Calculated properties

compound & symmetry & case & theory & remark & result & lab value \\
\hline
cadmium bromide (CdBr$_2$) & - & 2D sheet & HSE06@PBE & - & theoretical lowest direct band-gap energy E$_{dir}$ 4.401 eV & - \\
Ni$_5$Mn & P$\bar{6}$2m & (0001) in-plane biaxial strain of -2.25%, no out-of-plane cell relaxation & PBEsol+DMFT & - & theoretical band gap E$_g$ 0.0 eV & - \\
GaSeBr$_7$ & Pc & uniaxial strain ∥ [100]: +2% & r2SCAN+D3(BJ) & - & a-axis lattice constant 6.684 Å; cell parameter along the b axis 6.539 Å; c 14.28 Å; density 3.860 g/cm3; mean NN distance 2.338 Å; shortest Br–X distance (X in the first shell) 2.326 Å & GaSeBr7 (Pc): c = 14.316 Å (single crystal, 208 K, single-crystal X-ray diffraction, on the paper's own axes) \\
GaCu$_2$AgS$_4$ & Pmn2$_1$ & uniaxial strain ∥ [001]: -3% & DFT (r2SCAN) & - & a-axis lattice constant 7.684 Å; cell parameter along the b axis 6.480 Å; c 6.129 Å; density 4.711 g/cm3; mean NN distance 2.280 Å; mean strain normal to the load axis 1.083 % & - \\
Ag3AsSe3 & R3c & - & optB88-vdW & doubtful: it includes the strain energy of another functional's geometry & enthalpy of formation -0.1 eV per atom & formation enthalpy = -101.8 kJ/mol (powder, 298 K, EMF with solid electrolyte) \\
AuKH$_3$ & I4/mmm & - & DFT (LDA) & doubtful & electron band mass 0.23 m0 & - \\
magnesium germanide (Mg$_2$Ge) & P$\bar{6}$2m & - & DFT-PBEsol & - & mean atomic volume 20 Å3/atom & - \\
FeMn$_2$Cr & Fm$\bar{3}$m & - & MS-PBEl & doubtful & total magnetic moment per atom 1.0 μB per atom & - \\